DFT results

We ran PBE+D3(BJ) on a two-dimensional (2D) nanosheet of InGaSe2 (R3m) (3 ML) (remark: doubtful) and found that its E_vac − E_CBM is 4.85 eV.

We ran PBEsol on the (11-20) facet of InGa2Al2As5 (R3m) (8.1 Å thick) and found that its specific surface energy is 0.66 J m⁻².

When a neutral native Al interstitial (Al_{i}) in GaAlBi2 (P3m1) (36-atom supercell) is calculated with PBEsol, the maximum atomic displacement in the host lattice is 0.108 Å.

When the (100) facet of HfTiN (Pmn21) (7.9 Å thick) is calculated with BLYP, the DOS within ~0.2 eV of E_F is 0.836 states/eV per atom.

We ran vdW-DF2 on the (110) facet of rocksalt lead telluride (4.6 Å thick) and found that its E_vac − E_CBM is 3.70 eV. Experimentally, PbTe (Fm-3m) has an electron affinity of 4.7 eV.

We ran PET-OMat-S (machine-learned potential) on ScGa3Al2N6 (Cm) and found that its heat of formation is -0.99 eV per atom.

When a neutral O vacancy (V_{O}) (next to 1 Ge and 2 Mg) in Mg2SiGeO6 (Cm) (pure-element reservoirs, 30-atom supercell) is calculated with PBE, the formation enthalpy is 3.59 eV.

When cubic diamond (carbon) is calculated with PBE0@PBE, the theoretical direct band gap is 7.604 eV. In experiments on C (Fd-3m), the smallest direct gap is 7.3 eV (ultraviolet reflectance with Kramers-Kronig analysis).